{"compound": "tetragonal InGa3Al2N6", "space_group": "P-4m2", "system": "+3% (001) biaxial strain, out-of-plane dimension fixed", "method": "DFT (r2SCAN)", "mean electronic relative permittivity": 5.846}
{"compound": "tetragonal Mn3Zn2Tl", "space_group": "P4/mmm", "method": "PET-OMat-S (machine-learned potential)", "remark": "without LO-TO splitting", "highest zone-center phonon [cm-1]": 210}
{"compound": "rutile VO2", "space_group": "P42/mnm", "method": "DFT (PBE)", "bulk modulus [GPa]": 226, "measured": "VO2 (monoclinic M1, P21/c): bulk modulus 213 GPa (300 K, high-pressure powder XRD)"}
{"compound": "orthorhombic EuY4Ge2Si2", "space_group": "Cmce", "method": "PBE+U", "volume [Å³/atom]": 24.7}
{"compound": "tetragonal Gd2CuS4", "space_group": "I4/mmm", "method": "DFT (PBEsol)", "density of states within about 0.2 eV of the Fermi level [states/eV per atom]": 0.187, "spin polarisation near the Fermi level [%]": 2.24, "largest spin moment on one atom [μB]": 6.754}
{"compound": "cubic tripotassium bismuthide", "system": "under uniaxial strain of +1% in the [110] direction", "method": "SevenNet-l3i5+D3(BJ) (machine-learned potential)", "lowest optical phonon at the zone centre (negative if imaginary) [cm⁻¹]": 62.77}
{"compound": "In", "space_group": "R-3m", "method": "DFT (r2SCAN)", "density of states within about 0.4 eV of the Fermi level [states/eV per atom]": 0.405, "highest zone-centre vibration of the computed cell [cm⁻¹]": 135.9}
{"compound": "monoclinic W4S7Se", "space_group": "Pm", "system": "-0.8% equibiaxial strain in (001)", "method": "GFN1-xTB (tight binding)", "energy relative to the unstrained cell [meV/atom]": 1.626, "mean in-plane stress, positive in tension [GPa]": -1.928}